Task: estimate the SG4 result for RhLi7 (Fm-3m).
Answer: volume per atom 15.3 Å^3/atom

Task: estimate the MACE-MPA-0 (machine-learned potential) result for Ag2Sb2MnTe6 (C2/m, #12).
Answer: bulk modulus B_0 33 GPa

Task: estimate the r²SCAN result for Cd2AuAg3O8 (P-1, #2) (-3.6% biaxial strain in the (010) plane) (remark: doubtful).
Answer: conduction-band effective mass 1.26 mₑ

Q: What does TM give for B2 PuSb?
A: The heat of formation is -0.84 eV atom⁻¹.
Experiment gives PuSb (Fm-3m) a formation enthalpy of -150 kJ/mol (298 K).

Task: estimate the LDA result for Ni2PdAl (P4/mmm).
Answer: magnetic moment per atom 0.00 μB per atom

Task: estimate the HSE03 result for Ni7Fe3 (C2/m, #12) (+1.5% biaxial strain in the (001) plane).
Answer: average DOS within approximately ±0.2 eV of the Fermi level 0.219 states/eV per atom, spin polarization ratio near the Fermi energy 2.53 % and largest local magnetic moment (spin contribution) 3.490 μB

Task: estimate the PET-OMAD-S (machine-learned potential) result for ordered Mg0.75Zn0.25S0.25Te0.25Se0.5 (Amm2, #38) (on the lattice of Cd3ZnSTeSe2).
Answer: Hill-averaged shear modulus G_H 16.07 GPa, E_Hill 42.23 GPa, Poisson's ratio ν_H in the Hill approximation 0.314, polycrystalline P-wave velocity 4.125 km/s, aggregate shear-wave velocity V_S 2.147 km/s and elastic Debye temperature θ_D 238.0 K

Q: What does PBEsol give for BiTiF6 (R-3) (+0.75% uniaxial strain along [0001])?
A: The volume per atom is 16.4 Å^3/atom.

Q: What does r²SCAN+rVV10 give for Ge2Cu3ZnO6 (P4mm, #99) (on the lattice of Ge2Sn3ZnO6)?
A: The average DOS within approximately ±0.4 eV of the Fermi level is 0.234 states/eV per atom and the spin polarization ratio near the Fermi energy is -13.21 %.

Task: estimate the r²SCAN result for PbMnC2O6 (R-3m).
Answer: largest local magnetic moment (spin contribution) 4.550 μB

Q: What does optB88-vdW+SOC give for Ni3CoS4 (P-43m, #215)?
A: The average DOS within approximately ±0.2 eV of the Fermi level is 0.777 states/eV per atom, the largest local magnetic moment (spin contribution) is 0.869 μB and the magnitude of the largest atomic orbital magnetic moment is 0.006 μB.

Task: estimate the LDA result for ordered GaTe0.5Se0.5 (P-3m1, #164) (remark: doubtful).
Answer: conduction-band effective mass 0.27 mₑ

Task: estimate the HLE17 result for ordered GaP0.4As0.2Sb0.4 (Imm2, #44).
Answer: theoretical minimum direct band gap 0.398 eV

Task: estimate the HSE06 result for Ca8Pd5AuZn2 (Fmm2) (Fmm2 order with 50% unlike pairs).
Answer: average DOS within approximately ±0.4 eV of the Fermi level 0.386 states/eV per atom

Q: What does r²SCAN+D4 give for a freestanding sheet of CuCl2 (+2.4% uniaxial strain in its plane, at right angles to a shortest lattice vector, other dimensions held)?
A: The ionization potential (IP) is 7.11 eV.

Task: estimate the r²SCAN result for TlHf2N (R3m, #160).
Answer: average DOS within approximately ±0.2 eV of the Fermi level 0.366 states/eV per atom and mean Fermi speed 4.799 10⁵ m/s

Q: What does optB88-vdW give for SnZn6 (R-3m, #166) (remark: doubtful: it includes the strain energy of another functional's geometry)?
A: The heat of formation is 0.10 eV atom⁻¹.

Q: What does PBEsol give for CsIBr (C2/m) (C2/m order with 100% unlike pairs) (remark: doubtful)?
A: The conduction-band effective mass is 3.20 mₑ.

Q: What does GFN1-xTB (tight binding) give for Ga5NPAs3 (P1, #1) (P1 order with 45% unlike pairs)?
A: The relative energy vs. the Cm ordering with 42% heteroatomic pairs is 0.280 meV per atom.

Task: estimate the r²SCAN result for PdSr3Ca (I4mm, #107).
Answer: average DOS within approximately ±0.2 eV of the Fermi level 0.730 states/eV per atom, Hill-averaged shear modulus G_H 11.02 GPa, E_Hill 27.24 GPa, C11 38.83 GPa, C12 10.94 GPa and C13 9.03 GPa

Q: What does HSE06 give for NiBaS2O8 (R-3, #148)?
A: The theoretical electronic band gap is 5.85 eV.

Q: What does HSE06 give for PdSrP (P63/mmc, #194)?
A: The average DOS within approximately ±0.2 eV of the Fermi level is 0.284 states/eV per atom.

Q: What does MACE-MPA-0 (machine-learned potential) give for Ce2S2Te (I4/mmm, #139) (remark: without LO-TO splitting)?
A: The ω_max(Γ) is 269 cm^-1.

Task: estimate the AM05 result for AlScLa2Se6 (Fm-3m, #225).
Answer: conduction-band effective mass 0.53 mₑ

Q: What does BKS (force field) give for SiO2 (C2/m)?
A: The volume per atom is 8.0 Å^3/atom.
In the lab, SiO2 (P3121) shows a volume of 12.58 Å³/atom (diffraction).

Task: estimate the PBEsol result for Cu3AgS2 (R-3m, #166).
Answer: heat of formation 0.02 eV atom⁻¹

Q: What does r²SCAN give for SnIn2Pd6Sb (P-6m2, #187)?
A: The average DOS within approximately ±0.2 eV of the Fermi level is 0.440 states/eV per atom.

Q: What does WC give for ordered Cd0.75Mg0.125Zn0.125S0.75Se0.25 (Fmm2, #42)?
A: The theoretical minimum direct band gap is 1.145 eV.

Q: What does RPA@PBEsol give for RuCrTi2 (Fm-3m, #225) (remark: doubtful: it includes the strain energy of another functional's geometry)?
A: The heat of formation is -0.34 eV atom⁻¹.

Q: What does PBEsol give for Ga2InNAsP (Pm, #6) (Pm order with 67% unlike pairs)?
A: The heat of formation is -0.21 eV atom⁻¹.

Task: estimate the r²SCAN result for SnPb3S4 (Cmmm, #65) (at 1.5 GPa) (remark: doubtful: the gap is so narrow that the bands may be crossed or inverted).
Answer: theoretical electronic band gap 0.04 eV

Q: What does HSE06 give for GaHgCsF6 (P312, #149)?
A: The theoretical electronic band gap is 5.18 eV.